crystal & space group & system & observed & theory & remark & highest zone-center phonon [cm-1] \\
\hline
LaCu2P2 & I4/mmm & - & - & PET-OMat-S (machine-learned potential) & without LO-TO splitting & 272 \\
rock-salt MgSe & Fm-3m & -3% uniaxial strain along [111], other dimensions held & - & DFT (PBEsol) & without LO-TO splitting & 211 \\
Pb4Se2SnTe3 & R3m, #160 & - & - & GFN1-xTB (tight binding) & without LO-TO splitting & 200 \\
AgCoIrNi & Pmm2, #25 & +1% uniaxial strain along [010] & - & SevenNet-l3i5 (machine-learned potential) & without LO-TO splitting & 260 \\
HfMo2Nb & P4/mmm, #123 & - & - & HSE06 hybrid DFT & without LO-TO splitting & 250 \\
AlTe (aluminum monotelluride) & Fm-3m, #225 & - & - & HSE06 hybrid DFT & without LO-TO splitting & 133 \\
BaGaPt & P-6m2, #187 & - & - & DFT (PBEsol) & without LO-TO splitting & 190 \\
La2MgNZn & P4/mmm, #123 & at 1.5 GPa & - & HISS & without LO-TO splitting & 536 \\
LaVO4 (lanthanum vanadate) & I4_1/a, #88 & - & LaVO4 (monazite, P21/c): highest zone-centre phonon 881 cm⁻¹ (infrared) & DFT (PBEsol) & without LO-TO splitting & 835 \\
AsAt3 & R-3 & at 3 GPa & - & rVV10 & without LO-TO splitting & 172 \\
Cd3Se2Te & P3m1, #156 & -1.5% biaxial strain in the (0001) plane & - & bond-order (force field) & without LO-TO splitting & 224 \\
BrMgPSe2 & C2/m, #12 & - & - & DFT (PBEsol) & without LO-TO splitting & 365 \\
TaNb5As2P4 & Imm2 & -2% biaxial strain in the (001) plane & - & DFT (PBEsol) & without LO-TO splitting & 398 \\
V2W & C2/m, #12 & - & - & r2SCAN meta-GGA & without LO-TO splitting & 287 \\
ordered Sn0.25Si0.75 & P-6m2, #187 & - & - & GFN1-xTB (tight binding) & without LO-TO splitting & 496 \\
L12 TaCo3 & Pm-3m & - & - & SevenNet-l3i5 (machine-learned potential) & without LO-TO splitting & 265 \\
Cu2CdTiS4 & I-42m & -1% uniaxial strain along [100] & - & r2SCAN meta-GGA & without LO-TO splitting & 412 \\
ScSnTe & P4/nmm & -0.5% biaxial strain in the (001) plane & - & SevenNet-0 (machine-learned potential) & without LO-TO splitting & 192 \\
Cs2KCo3Se6 & C2/m & -1.2% biaxial strain in the (100) plane & - & MACE-MPA-0 (machine-learned potential) & without LO-TO splitting & 241 \\
ordered Hg0.25Cd0.75Te & Amm2, #38 & - & - & DFT (PBEsol) & without LO-TO splitting & 148 \\
Au2InMg3 & P4/mmm, #123 & - & - & DFT (PBEsol) & without LO-TO splitting & 272 \\
COZr4 & P2/m, #10 & - & - & HSEsol & without LO-TO splitting & 613 \\
In2GaAlP3Sb & Cm & - & - & r2SCAN meta-GGA & without LO-TO splitting & 384 \\
Y2InO & R-3m & - & - & DFT (PBEsol) & without LO-TO splitting & 363 \\
AlAs3In2 & P6_3mc, #186 & - & - & r2SCAN meta-GGA & without LO-TO splitting & 367 \\
ordered Sn0.375Ge0.25Si0.375 & P3m1, #156 & - & - & r2SCAN meta-GGA & without LO-TO splitting & 371 \\
Ti4AuAsC2 & P-6m2 & - & - & MACE-MPA-0 (machine-learned potential) & without LO-TO splitting & 493 \\
HfZr5Al3N3 & Cm & on the lattice of HfZr5Ga3N3 & - & r2SCAN meta-GGA & without LO-TO splitting & 532 \\
Zr2BTe & R-3m & - & - & DFT (PBEsol) & without LO-TO splitting & 510 \\
Ba2LaNbO6 & C2/m, #12 & +2% uniaxial strain along [100] & - & r2SCAN meta-GGA & without LO-TO splitting & 760 \\
CsMg4P3 & P4/mmm & - & - & r2SCAN meta-GGA & without LO-TO splitting & 367 \\
As4MgSn2Zn & I-4, #82 & +1% biaxial strain in the (100) plane & - & DFT (PBEsol) & without LO-TO splitting & 299 \\